When VIr$_2$Co (space group #59) is calculated with PET-OMat-S (machine-learned potential), the volume per atom is 13.1 A^3/atom.
We ran rVV10 on C$_6$H$_5$FN$_2$S$_2$ (space group #14) and found that its volume per atom is 11.0 A^3/atom.
We ran TPSS on fcc Rh (biaxial ε$_∥$ = +2%, (110) plane) and found that its volume per atom is 14.2 A^3/atom. Measurements on unstrained Rh (Fm-3m) find a volume of 13.75 Å³/atom (diffraction).
When MnFe$_3$Co$_3$ (space group #42) (+1.2% [010] uniaxial strain) is calculated with MEAM (force field), the volume per atom is 11.5 A^3/atom.
We ran DFT-PBEsol on SrCuFe$_2$F$_8$ (space group #65) and found that its volume per atom is 13.5 A^3/atom.
When A15 Cr$_3$Ge (-1% [111] uniaxial strain) is calculated with mBEEF, the volume per atom is 11.4 A^3/atom.
When CdO (space group Fm-3m) (-4.5% uniaxial strain along [001]) is calculated with vdW-DF3-opt2, the volume per atom is 13.1 A^3/atom. Experiment gives unstrained CdO (Fm-3m) a volume of 12.94 Å³/atom (diffraction).
When C$_6$H$_5$ClN$_2$ (space group #2) is calculated with PET-MAD-S 1.6+D3(BJ) (machine-learned potential), the volume per atom is 11.4 A^3/atom. Experimentally, C6H5ClN2 (P-1) has a volume of 12.61 Å³/atom (123 K, diffraction).
We ran WC on PbTe (space group #194) (+2% [0001] uniaxial strain) and found that its volume per atom is 33.9 A^3/atom. Experiment gives unstrained PbTe (Fm-3m) a volume of 33.90 Å³/atom (diffraction).
We ran DFT-r2SCAN on Ti$_4$TaAl$_5$ (space group #123) (biaxial ε$_∥$ = -1.6%, (001) plane) and found that its volume per atom is 15.9 A^3/atom.
When Hg$_6$S$_4$SeTe (space group #156) is calculated with Stillinger-Weber (force field), the volume per atom is 26.8 A^3/atom.
When Kr (space group #194) is calculated with r2SCAN+D3(BJ) (remark: doubtful: two programs disagree under rev-vdW-DF2), the volume per atom is 44.7 A^3/atom.